Simulation summary

We ran PBE on In3 Mn1 Pr1 Y7 (space group P6_3mc) and found that its lattice parameter a is 10.51 Å and its length of lattice vector c is 7.088 Å. We ran SevenNet-l3i5+D3(BJ) (machine-learned potential) on Ge1 Hf1 O4 (space group P2/c) and found that its bulk modulus K is 176 GPa. In experiments on Ge1 Hf1 O4 (I41/a), the bulk modulus is 242 GPa. We ran r2SCAN on zincblende AlAs and found that its polycrystalline Poisson's ratio ν (Hill average) is 0.255, its empirical Vickers hardness estimate is 6.764 GPa, its longitudinal acoustic velocity (polycrystalline average) is 6.076 km/s, its transverse acoustic velocity vT in polycrystalline form is 3.486 km/s and its Debye characteristic temperature from elastic data is 405.6 K. In the lab, it shows a Poisson's ratio of 0.27, a microindentation hardness of 5 GPa (sphalerite, 50 g load), a longitudinal speed of sound of 5.7 km/s (approximate, derived from GaAs/AlAs superlattice line frequencies with elastic model, along growth axis, Raman folded acoustic phonons) and a Debye temperature of 417 K (cubic, 300 K). We ran revPBE+D3(BJ) on wurtzite InSb (+1% (11-20) biaxial strain) (remark: without LO-TO splitting) and found that its highest-frequency Γ mode without LO–TO splitting is 179 cm⁻¹. Measurements on unstrained InSb (zinc blende, F-43m) find a highest zone-centre phonon of 180 cm⁻¹ (Raman spectroscopy).